Calculated properties

As measured, unstrained GaSe (R3m) has a band gap of 2.1 eV (Photoluminescence). We ran HSE06+D3 on γ-GaSe (R3m) (+2.4% uniaxial strain along [1-100]) (remark: doubtful: two programs disagree under rev-vdW-DF2) and found that its computed band gap is 1.7 eV.